Simulation summary

Np₂Se₅ [P4₂/nmc] by DFT (PBEsol) → volume 21 Å³/atom [lab value: volume 22.57 Å³/atom (100 K, diffraction)]
NiTl6 [P4/mmm] by vdW-DF3-opt2 → volume 27 Å³/atom